Calculated properties

compound	symmetry	case	method	result	experiment
NdNi4Cu	Cmmm	-1.5% biaxial strain in the (001) plane	DFT-PBEsol	lattice parameter a 4.754 Å; b 8.342 Å; unit-cell edge length c 3.995 Å; ρ 9.278 g/cc; nearest-neighbor distance averaged over all atoms 2.449 Å; longest Nd–neighbour distance in the first coordination sphere 3.123 Å	-
La6UO12	R-3	-	DFT-PBEsol	lattice parameter a 10.39 Å; unit-cell edge length c 9.909 Å; ρ 6.796 g/cc; nearest-neighbor distance averaged over all atoms 2.251 Å	a = 10.468, c = 9.982 Å (diffraction)